With r2SCAN, we obtain for germanium(IV) nitride (space group R-3m, no. 166) a shear modulus of 75 GPa and an elastic modulus of 178 GPa. When Ge3N4 (Fd-3m) is measured, the shear modulus is 188 GPa (laser ultrasonics).

With r²SCAN+U, we obtain for Ba8Mn3Ta4O24 (space group P-3m1) a shear modulus of 71 GPa and an elastic modulus of 180 GPa.

With r²SCAN+rVV10, we obtain for BaAgBi (space group P6<sub>3</sub>/mmc, no. 194) a shear modulus of 26 GPa and an elastic modulus of 65 GPa.

With r2SCAN, we obtain for divanadium phosphide (space group Pnnm, no. 58) a shear modulus of 122 GPa and an elastic modulus of 290 GPa.

Calculations on Fe2ScO2F5 (space group P21/c) with r²SCAN+U yield a shear modulus of 35 GPa and an elastic modulus of 92 GPa.

With r²SCAN+U, we obtain for NiAlO<sub>2</sub> (space group P2<sub>1</sub>/m, no. 11) a shear modulus of 91 GPa and an elastic modulus of 232 GPa.

Calculations on Na<sub>3</sub>VO<sub>4</sub>·3H<sub>2</sub>O (space group R3, no. 146) with r2SCAN yield a shear modulus of 26 GPa and an elastic modulus of 66 GPa.

Calculations on LuZrMnB6 (space group P6mm) with r2SCAN yield a shear modulus of 195 GPa and an elastic modulus of 442 GPa.